Calculated properties

In experiments on ZnIn2S4 (P63mc), the band gap is 2.98 eV (nanostructure, 4 layers, micro-absorption edge). With HSE06 hybrid DFT, we obtain for a sheet of ZnIn2S4 [P63mc] (2 layers) (remark: doubtful: the k-points may have missed a band edge, or a crossing of bands) a calculated minimum vertical band gap of 0.208 eV.
With HSE06 hybrid DFT, we obtain for a neutral Cu-on-Zr antisite in CuMnZrS4 [Imma] (28-atom cell) (remark: doubtful) a total magnetic moment per cell of 13 Bohr magnetons and a maximum atom-resolved spin moment of 4.071 Bohr magnetons.
Calculations on the (001) surface plane of Sc3GeTe2 [Fddd] (6.0-Å-thick slab) with r2SCAN meta-GGA yield a mean nearest-neighbour distance of 2.786 angstrom, a vertical distance between the film's topmost and bottommost nuclei of 4.236 angstrom and a minimum interatomic distance of 2.677 angstrom.
With r²SCAN+rVV10, we obtain for the (110) surface of TiCoNiZn [F-43m] (8.1 Å film) a near-Fermi-level density of states (DOS, window half-width ≈ 0.2 eV) of 0.664 states/eV per atom.
With r2SCAN meta-GGA, we obtain for IrLiCs2Br6 [P-3m1] a calculated largest eigenvalue gap in the neighborhood of the Fermi level of 2.035 eV and a calculated highest occupied to lowest unoccupied eigenvalue gap of 2.035 eV.
With DFT (PBEsol), we obtain for CuMn2GeO6 [R3] a near-Fermi-level density of states (DOS, window half-width ≈ 0.4 eV) of 0.430 states/eV per atom, a spin polarisation in the vicinity of the Fermi level of 62.30 % and a maximum atom-resolved spin moment of 3.144 Bohr magnetons.
With MACE-MPA-0 (machine-learned potential), we obtain for CoLaB2 [Cc] a Debye temperature from elastic constants of 392.4 K.
Calculations on YAcCs2Te4 [Imm2] with MS0 (remark: doubtful: it includes the strain energy of another functional's geometry) yield an E_mix (ref. CsAcTe2 and CsYTe2, both P63/mmc) of 12.69 meV atom⁻¹.
Calculations on Mn_Ti (6-fold site) in AlTi3N2 [P63/mmc] (substituted fraction x = 1/24) with r2SCAN meta-GGA yield a ΔE_sub of 3.15 eV.
In the lab, bulk MgBaF4 (Cmc21) shows an optical gap of 9.5 eV (absorption onset from transmission and excitation spectra). With HISS+SOC, we obtain for the (010) surface plane of MgBaF4 [Cmcm] (21.6-Å-thick slab) a calculated band gap of 9.77 eV.
Calculations on H_i^0 in RhMn2Se4 [P1] (35-atom supercell) with HSE06 hybrid DFT yield a total magnetic moment per cell of 3.828 Bohr magnetons and a maximum atom-resolved spin moment of 4.455 Bohr magnetons.
Experimentally, Bi2Se3 (R-3m) has a = 4.13, c = 28.55 Å. With r²SCAN+rVV10, we obtain for paraguanajuatite (Bi2Se3) a lattice constant a of 4.144 angstrom and a unit-cell edge length c of 29.39 angstrom.
With DFT (PBEsol), we obtain for InAl2YN4 [C2/m] a Debye temperature from elastic constants of 671.9 K.
With DFT (PBEsol), we obtain for the (100) surface plane of La5P4S [I4/mmm] (8.4-Å-thick slab) (remark: doubtful) a near-Fermi-level density of states (DOS, window half-width ≈ 0.2 eV) of 0.347 states/eV per atom.
With r2SCAN meta-GGA, we obtain for the (110) surface plane of IrCr [P4/mmm] (13.1-Å-thick slab) (remark: doubtful: the cells may be in different spin or electronic states, so their differences needn't come from the stated change) a near-Fermi-level density of states (DOS, window half-width ≈ 0.2 eV) of 0.969 states/eV per atom.
Calculations on the (0001) surface of V2WMo2 [R-3m] (4.4 Å film) with HSE06 hybrid DFT yield a workfunction of 3.55 eV.